crystal	symmetry	system	method	remark	result	experiment
bcc potassium	-	-1% [110] uniaxial strain	DFT (r2SCAN)	-	density of states within about 0.2 eV of the Fermi level 0.711 states/eV per atom; mean Fermi velocity 8.919 10⁵ m/s; Drude plasma energy (mean over directions) 4.230 eV; resistivity times mean free path, ρλ (mean over directions) 23.05 10⁻¹⁶ Ω m²; energy relative to the unstrained cell -1.022 meV/atom; uniaxial stress, positive in tension 0.095 GPa	unstrained K (Im-3m): plasma energy = 3.9 eV
Ta2WIr	P4/mmm	-	DFT-PBEsol	-	density of states within about 0.2 eV of the Fermi level 0.628 states/eV per atom; shear modulus (Hill average) 91.80 GPa; Young's modulus (Hill average) 248.1 GPa; elastic constant C11 374.8 GPa; elastic constant C12 257.2 GPa; elastic constant C13 200.4 GPa	-
Rh₃ScB	No. 221	-	DFT-PBEsol	-	density of states within about 0.2 eV of the Fermi level 0.625 states/eV per atom; Drude plasma energy (mean over directions) 3.767 eV; resistivity times mean free path, ρλ (mean over directions) 11.92 10⁻¹⁶ Ω m²	-
silver	No. 225	-	rev-vdW-DF2	-	density of states within about 0.2 eV of the Fermi level 0.271 states/eV per atom; mean Fermi velocity 14.14 10⁵ m/s; shear modulus (Hill average) 29.44 GPa; Young's modulus (Hill average) 80.24 GPa; elastic constant C11 118.2 GPa; elastic constant C12 87.16 GPa	shear modulus = 30.3 GPa (fcc), Young's modulus = 75.8 GPa (fcc), C11 = 122 GPa (fcc), C12 = 90.7 GPa (fcc, single crystal, 298 K, adiabatic)
Zn₂SrSb₂	No. 164	(0001) biaxial strain, ε_∥ = +4.5%, ε_⊥ = 0	DFT-PBE	doubtful	density of states within about 0.2 eV of the Fermi level 0.078 states/eV per atom	-
Mo	Im-3m	at 5 GPa	DFT (r2SCAN)	-	density of states within about 0.2 eV of the Fermi level 0.561 states/eV per atom; mean Fermi velocity 8.415 10⁵ m/s; Drude plasma energy (mean over directions) 8.858 eV; resistivity times mean free path, ρλ (mean over directions) 6.091 10⁻¹⁶ Ω m²	Mo (Im-3m): product of resistivity and mean free path = 7.7 10⁻¹⁶ Ω m² (film, 295 K, by Fuchs' model, Fuchs-Sondheimer fit of resistivity against thickness); Mo (Im-3m) at ambient pressure: plasma energy = 7.2 eV (295 K, Drude fit)
MoTiC	No. 156	-	RPBE	-	density of states within about 0.2 eV of the Fermi level 0.623 states/eV per atom; mean Fermi velocity 2.067 10⁵ m/s; Drude plasma energy (mean over directions) 2.286 eV; Drude plasma energy (in the basal plane) 2.258 eV; Drude plasma energy (along c) 2.340 eV; resistivity times mean free path, ρλ (mean over directions) 18.98 10⁻¹⁶ Ω m²	-
MoRu₃	No. 123	cell parameters taken from W₃Mo	DFT (r2SCAN)	-	density of states within about 0.2 eV of the Fermi level 1.133 states/eV per atom; spin polarisation near the Fermi level -0.70 %; largest spin moment on one atom 1.478 μB	-
palladium	No. 225	under an applied pressure of 6 GPa	PBEsol+SOC	-	density of states within about 0.2 eV of the Fermi level 1.995 states/eV per atom; mean Fermi velocity 3.023 10⁵ m/s	-
CsCl-type ScCu	-	-	DFT-PBEsol	-	density of states within about 0.2 eV of the Fermi level 0.669 states/eV per atom; mean Fermi velocity 4.966 10⁵ m/s; shear modulus (Hill average) 43.64 GPa; Young's modulus (Hill average) 114.0 GPa; elastic constant C11 142.5 GPa; elastic constant C12 76.14 GPa	-
AlTi₂N	No. 194	under an applied pressure of 15 GPa	PW91	-	density of states within about 0.2 eV of the Fermi level 0.435 states/eV per atom	-
LiIrGa2	Fm-3m	at 9 GPa	optB88-vdW	-	density of states within about 0.2 eV of the Fermi level 0.363 states/eV per atom; mean Fermi velocity 8.523 10⁵ m/s	-
TiAgAl2	P3m1	-	optB88-vdW	-	density of states within about 0.2 eV of the Fermi level 0.948 states/eV per atom; mean Fermi velocity 2.313 10⁵ m/s	-
TiTaC2	R-3m	-	DFT (LDA)	-	density of states within about 0.2 eV of the Fermi level 0.287 states/eV per atom; mean Fermi velocity 6.857 10⁵ m/s	-
AlB2-type ScB2	P6/mmm	+4.5% shear strain between [11-20] and [0001]	DFT-PBE	-	density of states within about 0.2 eV of the Fermi level 0.304 states/eV per atom; mean Fermi velocity 6.006 10⁵ m/s	-
MoRuCSi	No. 156	-	DFT-PBEsol	-	density of states within about 0.2 eV of the Fermi level 0.976 states/eV per atom; mean Fermi velocity 2.257 10⁵ m/s; shear modulus (Hill average) 77.10 GPa; Young's modulus (Hill average) 210.5 GPa; elastic constant C11 347.1 GPa; elastic constant C12 158.4 GPa	-